Computed values

r2SCAN+D3(BJ) gives a 2D sheet of Mg2H2O3 [P-3m1, #164] (1L nanosheet) a conduction band minimum below the vacuum level of 0.6 eV.
SevenNet-0 (machine-learned potential) predicts that Y4O4BrCl3 [I4mm, #107] has an E_f of -3.1 eV per atom.
r2SCAN gives Hf3Zr2N5 [R-3m] a unit cell dimension a of 3.208 angstrom and a cell parameter along the c axis of 39.49 angstrom.
rev-vdW-DF2 gives the (0 0 1) facet of α-tungsten disilicide (15.6 Å thick) a workfunction of 4.7 eV. In experiments on WSi2 (I4/mmm), the work function is 4.7 eV (300 K).
LAK predicts that the (11-20) facet of SrSnSe2 [R-3m, #166] (8.8 Å thick) has an E_vac − E_VBM of 4.2 eV.
PBEsol gives a substitutional Au impurity at the Ru site (Au_Ru) (next to 2 Pt, 4 Rh and 6 Ru) in Ru2RhPt [Pmm2, #25] (x_Au = 12.5%) a density of states within about 0.4 eV of the Fermi energy of 1.274 states/eV per atom.
PBEsol predicts that a substitutional Sn impurity at the Sb site (Sn_Sb) in Ga4Sb3P [P-43m, #215] (x_Sn = 16.7%) has a density of states within about 0.4 eV of the Fermi energy of 0.190 states/eV per atom.
PBEsol predicts that the (11-20) facet of GaAlN2 [R3m, #160] (6.3 Å thick) has an E_vac − E_VBM of 5.8 eV.
PBE gives the (1 1 0) facet of LiNiAl2 [Fm-3m, #225] (6.2 Å thick) a mean nearest-neighbor separation of 2.530 angstrom, a slab thickness between the outermost nuclei of 5.899 angstrom and a shortest interatomic distance of 2.474 angstrom.
LAK gives B12GeC2 [Cm] a calculated maximum gap around the Fermi energy of 2.821 eV and a calculated energy gap between occupied and unoccupied states of 2.821 eV.
LDA gives the (100) surface of Co2Sb [P4/nmm] (7.4 Å film) a density of states within about 0.2 eV of the Fermi energy of 1.413 states/eV per atom, a spin polarization around the Fermi energy of -46.10 % and a largest atomic spin magnetic moment of 1.513 Bohr magnetons.
RPBE gives a (110) film of LiIrGa2 (about 8 Å thick) a density of states within about 0.2 eV of the Fermi energy of 0.399 states/eV per atom.
PBE predicts that the (100) surface of Sc2AlN3 [Cmc21] (10.6 Å film) has an E_vac − E_VBM of 2.3 eV.
LDA predicts that the (101) surface of CuAl2-type Ta2Ni [I4/mcm] (5.6 Å film) has a γ_surf of 3.1 J/m^2.
r2SCAN+D3(BJ)-ATM predicts that a 2D sheet of Sb2TaNbS8 has a highest zone-center phonon frequency of the computed cell of 350.1 cm^-1.
rev-vdW-DF2 gives Ge4Se3Te [Cmc21] a volume per atom of 25 Å3/atom.
PBEsol gives a neutral Al vacancy defect (Vac_Al) (4-fold site) in BaAl4 [I4/mmm, #139] (45 atoms/cell) a density of states within about 0.4 eV of the Fermi energy of 0.301 states/eV per atom.
LDA predicts that TiTaNbN3 [Pmm2, #25] has a density of states within about 0.4 eV of the Fermi energy of 0.433 states/eV per atom.
PBEsol gives the (11-20) facet of nickeline (nickel arsenide) [P6_3/mmc, #194] (5.4 Å thick) a γ_surf of 1.3 J/m^2.
MACE-MPA-0 (machine-learned potential) gives Zr2Nb3Si2N3 [Cm, #8] a VRH shear modulus G of 56.87 GPa, a Young's modulus (Voigt–Reuss–Hill average) of 153.5 GPa and a highest zone-center phonon frequency of the computed cell of 479.8 cm^-1.
PBEsol predicts that lithium orthogermanate (Li4GeO4) [Cmcm, #63] has a unit cell dimension a of 7.779 angstrom, a lattice constant b of 7.324 angstrom, a cell parameter along the c axis of 6.044 angstrom, a D_calc of 3.171 g/cc, a mean nearest-neighbor separation of 1.845 angstrom and an average bond length from Ge to its 4 closest atoms of 1.776 angstrom. Measurements on it find a = 7.772 Å (polycrystal, powder X-ray Rietveld refinement, on the paper's own axes).
AM05 predicts that a substitutional Al impurity at the C site (Al_C) in CSi7 [Pmm2, #25] (1 in every 4 substituted) (remark: doubtful: it includes the strain energy of another functional's geometry) has a substitution energy E_sub of -0.2 eV.
PET-OMAD-S (machine-learned potential) predicts that the (0 1 0) facet of TiW7 [Cmmm, #65] (4.5 Å thick) has a γ_surf of 3.1 J/m^2.
MACE-MPA-0 (machine-learned potential) predicts that LiMgOs2O6 [R32, #155] has a K0 of 170 GPa.